Computed values

Q: What does GGA-PBE give for spinel MgO4Ti2 (under biaxial strain of -0.8% in the (001) plane)?
A: The volume is 11 Å³ per atom.

Q: What does GGA-PBEsol give for zinc-blende Si0.5Ge0.5?
A: The volume is 21 Å³ per atom.

Task: estimate the MACE-MPA-0 (machine-learned potential) result for InLiO2 (P-6m2, #187) (optimized at 4 GPa from an initial P-6m2 cell).
Answer: volume 12 Å³ per atom

In experiments on Sb2Te3 (R-3m), the volume is 31.24 Å³/atom (diffraction).
Task: estimate the vdW-DF2 result for Sb2Te3 (R-3m, #166).
Answer: volume 39 Å³ per atom

Q: What does PBE+U give for O7Rb6TiV (Pc, #7)?
A: The volume is 22 Å³ per atom.

Q: What does SevenNet-0 (machine-learned potential) give for AlCuMo2 (Pmm2, #25) (at 8 GPa) (remark: doubtful: it relaxed to a cell whose proportions differ from the given one's by over 8%)?
A: The volume is 14 Å³ per atom.

Task: estimate the PET-OMat-S (machine-learned potential) result for Fe2Ni (C2/m, #12) (remark: doubtful: it relaxed to a cell whose proportions differ from the given one's by over 8%).
Answer: volume 12 Å³ per atom

Task: estimate the MACE-MPA-0 (machine-learned potential) result for AlO7ScSi2 (C2, #5).
Answer: volume 11 Å³ per atom

Q: What does PBE+D3(BJ) give for MoSeTe3W (P3m1, #156)?
A: The volume is 23 Å³ per atom.

Task: estimate the optB88-vdW result for W2SSe3 (P3m1).
Answer: volume 21 Å³ per atom

Task: estimate the r²SCAN result for ordered In0.75Al0.25Sb (Cm, #8).
Answer: volume 34 Å³ per atom

Experiment gives AgNO2 (Imm2) a volume of 14.10 Å³/atom (diffraction).
Task: estimate the r2SCAN+D4 result for AgNO2 (Imm2).
Answer: volume 13 Å³ per atom

Q: What does PBE+U give for BaEu2Li4Pb8 (C2/m, #12)?
A: The volume is 30 Å³ per atom.

Task: estimate the GGA-PBE result for NiSi8Ti7 (Cm, #8) (at 16 GPa).
Answer: volume 13 Å³ per atom

Q: What does GGA-PBE give for YScPb (I4/mmm) (-0.75% biaxial strain in the (001) plane)?
A: The volume is 27 Å³ per atom.

Task: estimate the r²SCAN result for Au5CuSn6 (P-3m1) (+1.6% biaxial strain in the (0001) plane).
Answer: volume 23 Å³ per atom

Q: What does r²SCAN give for AlAs4GaIn2 (P-42m, #111) ([001] axis strained uniaxially by +1.6%)?
A: The volume is 26 Å³ per atom.

When unstrained Ga (Cmce) is measured, the volume is 19.47 Å³/atom (diffraction).
Task: estimate the r²SCAN result for α-Ga ([010] axis strained uniaxially by +2%).
Answer: volume 20 Å³ per atom

Task: estimate the PET-OMat-S+D3(BJ) (machine-learned potential) result for Li2HgI4 (I-4).
Answer: volume 35 Å³ per atom

Task: estimate the MACE-MPA-0 (machine-learned potential) result for CoCu2Sn (Fm-3m, #225) (at 8 GPa).
Answer: volume 13 Å³ per atom

As measured, unstrained Cu2O (Pn-3m) has a volume of 12.97 Å³/atom (diffraction).
Task: estimate the LDA result for cuprite Cu2O ([110] axis strained uniaxially by +2%).
Answer: volume 12 Å³ per atom

Q: What does WC give for AuCdP3 (C2/m, #12) (under biaxial strain of -3% in the (010) plane)?
A: The volume is 19 Å³ per atom.

In the lab, O4SiZr (I41/amd) shows a volume of 10.91 Å³/atom (diffraction).
Q: What does LDA give for O4SiZr (P-421m, #113)?
A: The volume is 10 Å³ per atom.

Task: estimate the MEAM (force field) result for MnCoNi6 (P4/mmm) (+3% biaxial strain in the (001) plane).
Answer: volume 11 Å³ per atom